Computed values

Within HSE, ScInGaN3 (C2/m) is found to have a calculated largest Eg near the Fermi energy of 2.635 eV and a calculated ε(lowest unoccupied) − ε(highest occupied) of 2.635 eV. Hg_Ga (site 3 of 6) in Ga6AlP6As (R3m) (site fraction 1/18) was studied in HLE17, where its calculated largest Eg near the Fermi energy equals 1.476 eV and its calculated ε(lowest unoccupied) − ε(highest occupied) equals 0.000 eV. Within HSE12+SOC, Co_Al (site 3 of 3) in Sc2GaAl3N6 (P4mm) (site fraction 1/12) is found to have a calculated largest Eg near the Fermi energy of 2.254 eV and a calculated ε(lowest unoccupied) − ε(highest occupied) of 2.254 eV. Within HSE, a neutral Ga vacancy (site 1 of 2) in In4Ga2AlP7 (Cm) (42-atom cell) is found to have a calculated largest Eg near the Fermi energy of 1.771 eV and a calculated ε(lowest unoccupied) − ε(highest occupied) of 0.000 eV. Neutral O_i in Rb3PoH (R-3m) (supercell size: 35 atoms) was studied in HSE, where its calculated largest Eg near the Fermi energy equals 1.875 eV and its calculated ε(lowest unoccupied) − ε(highest occupied) equals 1.875 eV. Neutral v_Se (site 1 of 4) in CdZn4Se4Te (Cm) (supercell size: 30 atoms) was studied in HSE, where its calculated largest Eg near the Fermi energy equals 0.493 eV, its calculated ε(lowest unoccupied) − ε(highest occupied) equals 0.493 eV, its total spin magnetic moment of the cell equals 0.000 Bohr magnetons and its max. atomic spin moment ms equals 0.000 Bohr magnetons. Within HSE, Ag substituting for Sc in thortveitite-type Sc2Ge2O7 (C2/m) (12.5% Ag) is found to have a calculated largest Eg near the Fermi energy of 3.674 eV and a calculated ε(lowest unoccupied) − ε(highest occupied) of 1.917 eV. Within DFT-LDA, As_P in ScAgP2O7 (C2) (site fraction 1/6) is found to have a calculated largest Eg near the Fermi energy of 2.530 eV and a calculated ε(lowest unoccupied) − ε(highest occupied) of 2.530 eV. Within B3LYP, In2AsSb (I-42d) (remark: doubtful: the run may have ended in a false, metastable or unconverged electronic or spin state) is found to have a calculated largest Eg near the Fermi energy of 0.322 eV and a calculated ε(lowest unoccupied) − ε(highest occupied) of 0.322 eV. Experiment gives InAs0.50Sb0.50 (alloy, zinc blende, F-43m) a band gap of 0.11 eV (film, 5 K, magneto-infrared transmission). H_O (next to 1 Ni and 2 W) in wolframite nickel tungstate (x_H = 6.25%) was studied in TM (remark: not the ground state), where its calculated largest Eg near the Fermi energy equals 1.046 eV and its calculated ε(lowest unoccupied) − ε(highest occupied) equals 0.000 eV. As measured, undoped NiWO4 (monoclinic wolframite, P2/c) has a band gap of 3.0 eV (powder, 300 K, optical absorption). Within RS-DDH, AgNCO (P21/m) is found to have a calculated largest Eg near the Fermi energy of 5.537 eV and a calculated ε(lowest unoccupied) − ε(highest occupied) of 5.537 eV. Within HSE, Sb_S (site 2 of 3) in wurtzite-stannite MgCu2SiS4 (site fraction 1/16) is found to have a calculated largest Eg near the Fermi energy of 1.304 eV, a calculated ε(lowest unoccupied) − ε(highest occupied) of 0.772 eV, a total spin magnetic moment of the cell of 1 Bohr magnetons and a max. atomic spin moment ms of 0.220 Bohr magnetons. In the lab, undoped MgCu2SiS4 (Pmn21) shows a band gap of 3.2 eV (powder, UV/Vis/NIR diffuse reflectance).